At the SevenNet-l3i5+D3(BJ) (machine-learned potential) level, Sr<sub>2</sub>Lu<sub>2</sub>O<sub>5</sub> [P4/mmm] shows an atomic volume of 15.9 Å^3/atom.
At the GGA-PBEsol level, Mn<sub>2</sub>AlSi [I4/mmm] (ferromagnetically ordered) shows an atomic volume of 11.9 Å^3/atom.
According to r2SCAN-L, hafnon (HfSiO<sub>4</sub>) has an atomic volume of 10.7 Å^3/atom. Experiment gives it a volume of 10.73 Å³/atom (diffraction).
At the HSE level, FeGa<sub>3</sub> [P4<sub>2</sub>/mnm] (uniaxial strain ∥ [100]: +1.5%) shows an atomic volume of 15.6 Å^3/atom. As measured, unstrained FeGa3 (P42/mnm) has a volume of 16.07 Å³/atom (diffraction).